{"compound": "hexagonal Ti4ZnC2P", "space_group": "P-6m2", "method": "optB86b-vdW", "mean density of states in a window of roughly ±0.2 eV centred on E_F [states/eV per atom]": 0.669}
{"compound": "monoclinic Cu2CoCrO4", "space_group": "C2/m", "system": "biaxial ε_∥ = -2.4%, (001) plane", "method": "PET-OMat-S (machine-learned potential)", "V/N [Å3/atom]": 10}
{"compound": "WMo3Se8", "space_group": "P-6m2", "method": "LDA", "remark": "doubtful: it includes the strain energy of another functional's geometry", "ΔH_f [eV per atom]": -0.7}
{"compound": "body-centered cubic molybdenum", "system": "uniaxial [001] strain of -1.5%", "lab value": "Mo (bcc, Im-3m): electron–phonon coupling constant 0.41 (by McMillan's formula, Coulomb pseudopotential taken as 0.13); unstrained Mo (Im-3m): resistivity 5.2 μΩ cm (bulk), resistivity 5.2 μΩ cm (293 K)", "method": "PBEsol", "phonon-limited basal-plane resistivity at 300 K [μΩ-cm]": 5.209, "c-axis resistivity due to electron-phonon scattering at 300 K [μΩ-cm]": 5.127, "λ_ep": 0.427, "conduction-electron mean free path at 300 K [nm]": 12.82}
{"compound": "tetragonal TiAuZn2", "space_group": "P4/mmm", "method": "HISS+SOC", "mean density of states in a window of roughly ±0.2 eV centred on E_F [states/eV per atom]": 0.434, "Fermi velocity averaged over the Fermi surface [10⁵ m/s]": 6.598}
{"compound": "rhombohedral Mg2Zn3Se3Te2", "space_group": "R3m", "method": "HSE06", "ΔH_f [eV per atom]": -0.9}
{"compound": "tetragonal ordered PbS0.25Se0.75", "space_group": "P4/mmm", "method": "r2SCAN", "V/N [Å3/atom]": 29}
{"compound": "cubic Mg2SiSe4", "space_group": "Fd-3m", "system": "under 1.5 GPa", "method": "LDA", "min. optical phonon freq. at Γ (imag. as negative) [cm^-1]": 57.12}
{"compound": "Cd2ZnSe2Te", "space_group": "P3m1", "method": "PET-MAD-S 1.6 (machine-learned potential)", "Voigt–Reuss–Hill shear modulus [GPa]": 18.15, "E_Hill [GPa]": 48.27, "c11 [GPa]": 75.74, "c12 [GPa]": 34.44, "c13 [GPa]": 30.29, "c33 [GPa]": 82.95}
{"compound": "rhombohedral indium monoselenide", "system": "+1.5% shear deformation between [1-100] and [0001]", "lab value": "unstrained InSe (gamma (layered), R3m): highest zone-centre phonon 227 cm⁻¹ (Raman)", "method": "HSE06+D3", "remark": "without LO-TO splitting", "highest optical phonon frequency at Γ [cm^-1]": 231}
{"compound": "Cu2Ga2Se3Te", "space_group": "C2", "system": "+3.6% shear strain between [100] and [010]", "method": "SevenNet-l3i5 (machine-learned potential)", "E_strain [meV/atom]": 2.970, "shear stress σ_s [GPa]": 1.106}
{"compound": "orthorhombic Sc2Se2Te", "space_group": "Immm", "method": "LDA", "elastic Debye temperature θ_D [K]": 287.5}
{"compound": "cubic CuZn3Te4", "space_group": "P-43m", "system": "biaxial ε_∥ = -2%, (110) plane", "method": "r2SCAN+SOC", "mean density of states in a window of roughly ±0.2 eV centred on E_F [states/eV per atom]": 0.451}
{"compound": "In2Al4P5Bi", "space_group": "P3m1", "method": "PBEsol+D3(BJ)", "mean density of states in a window of roughly ±0.4 eV centred on E_F [states/eV per atom]": 0.069}
{"compound": "tetragonal Ni3ZnAl2", "space_group": "P4/mmm", "method": "LDA", "mean density of states in a window of roughly ±0.2 eV centred on E_F [states/eV per atom]": 0.448}
{"compound": "rhombohedral HgZn3S2Te2", "space_group": "R3m", "method": "B1WC", "theoretical minimum direct band gap [eV]": 0.155}